Calculated properties

trigonal AlGaInP₃ (112̄0) in P3m1, trigonal, 6.0 Å film; HSE06@PBE; calculated Eg^dir: 1.454 eV
tetragonal ordered Sn₀.₅Ge₀.₅S₂ in I4₁/a, tetragonal, sheet, 3 layers; HSE06@PBE; calculated Eg^dir: 2.445 eV
Si2N2O in Cmc21, (010) surface, 5.5 Å film; HSE06@PBE; calculated Eg^dir: 4.241 eV
monoclinic ordered Hf₀.₅Zr₀.₅Se₂ in P2₁/m, monoclinic, sheet, 2 layers; HSE06@PBE (remark: doubtful: the step to a band edge, which was taken from another method's bands, may not hold here); calculated Eg^dir: 1.171 eV
tetragonal S₂Ti (110) in I4̄2d, tetragonal, 9.5 Å film; HSE03; calculated Eg^dir: 1.923 eV
AlN, (10-10) film, about 14 Å thick, with Ga for the outermost Al; PBE; calculated Eg^dir: 2.556 eV
trigonal Ge₂SbScSe₅ in P3m1, trigonal, sheet, 1 layer; HSE06; calculated Eg^dir: 1.089 eV
fluorite-type SrCl2 in Fm-3m, (110) surface, 7.3 Å film; HSE06@PBE; calculated Eg^dir: 5.586 eV [observed: bulk SrCl2 (Fm-3m): band gap = 7.5 eV (Cl K and L2)]
hexagonal AsBeNa (112̄0) in P6₃/mmc, hexagonal, 5.7 Å film; r2SCAN; calculated Eg^dir: 1.703 eV
rhombohedral BiSbSe₃ in R3m, rhombohedral, sheet, 1 layer; HSEsol; calculated Eg^dir: 1.445 eV
orthorhombic BrGe₂N in Pmn2₁, orthorhombic; HSE06@PBE; calculated Eg^dir: 1.533 eV
monoclinic CdHg₂S₄Zn (010) in Cm, monoclinic, 4.1 Å film; HSE06@PBE; calculated Eg^dir: 2.586 eV
MgSe, (11-20) film, about 8 Å thick; HSE06; calculated Eg^dir: 3.859 eV
Ga2AlAsSb2 in P3m1, (11-20) surface, 8.5 Å film; SCAN; calculated Eg^dir: 1.084 eV
TiO2 in P6222, (11-20) surface, 6.7 Å film; PBEsol; calculated Eg^dir: 2.768 eV [observed: bulk TiO2 (anatase, I41/amd): smallest direct gap = 3.98 eV (experiment quoted from earlier work)]
orthorhombic ordered In₀.₅Ga₀.₅As (100) in Pmn2₁, orthorhombic, 4.2 Å film; HSEsol; calculated Eg^dir: 2.212 eV [observed: In0.5Ga0.5As (alloy, F-43m): band gap = 0.72 eV (polycrystal, 300 K, direct, n = 5e16 to 2.5e18 cm-3, photoconductivity)]
monoclinic Bi₄SSeTe₄ in C2/m, monoclinic, sheet, 2 layers; PBE+D3(BJ); calculated Eg^dir: 0.600 eV
monoclinic ordered Ge₀.₅Si₀.₅O₂ (010) in P2₁/c, monoclinic, 8.7 Å film; HSE06@PBE; calculated Eg^dir: 4.597 eV
orthorhombic K₂SnTe₃ (001) in Cmce, orthorhombic, 4.4 Å film; PBE; calculated Eg^dir: 1.464 eV
orthorhombic ordered W₀.₅Mo₀.₅O₃ in Pmc2₁, orthorhombic; HSE06@PBE; calculated Eg^dir: 3.976 eV
monoclinic Cu₂S₃Sn (010) in Cc, monoclinic, 16.9 Å film; PBE (remark: doubtful: the gap is so narrow that the bands may be crossed or inverted); calculated Eg^dir: 0.024 eV
orthorhombic GeHfO₄ (100) in Cmmm, orthorhombic, 6.5 Å film; HSE06@PBE; calculated Eg^dir: 3.406 eV
monoclinic AsFeS (100) in P2₁/c, monoclinic, 10.4 Å film; PBEsol (remark: doubtful: the gap is so narrow that the bands may be crossed or inverted); calculated Eg^dir: 0.286 eV [observed: bulk AsFeS (P21/c): band gap = 0.78 eV]
N₄Si₃, (0001) film, about 7 Å thick, with Sb for the outermost N; HSE06@PBE; calculated Eg^dir: 2.344 eV
monoclinic Cl₂GeP₂Zn₂ in C2, monoclinic; HSE06@PBE; calculated Eg^dir: 0.939 eV
tetragonal Bi₂O₂S (100) in I4/mmm, tetragonal, 7.6 Å film; HSE03; calculated Eg^dir: 2.384 eV
Li2GaAlO4 in C2/m, (010) surface, 7.2 Å film; HSE06@PBE; calculated Eg^dir: 4.230 eV
tetragonal O₆Pb₂SnTi in I4/m, tetragonal; LAK; calculated Eg^dir: 2.867 eV
orthorhombic AsGaInP (010) in Pmc2₁, orthorhombic, 7.2 Å film; HSE06@PBE; calculated Eg^dir: 1.757 eV
2H-WSSe in P63mc, sheet, 3 layers; PBE+D3(BJ); calculated Eg^dir: 0.567 eV [observed: WSSe (alloy, P63/mmc): optical gap = 1.77 eV (1 layer, micro-photoluminescence peak)]
1T-HfS₂ in P3̄m1, trigonal, sheet, 2 layers; LDA; calculated Eg^dir: 1.850 eV
CdZnCl4 in C2/m, sheet, 1 layer; GLLB-SC; calculated Eg^dir: 6.699 eV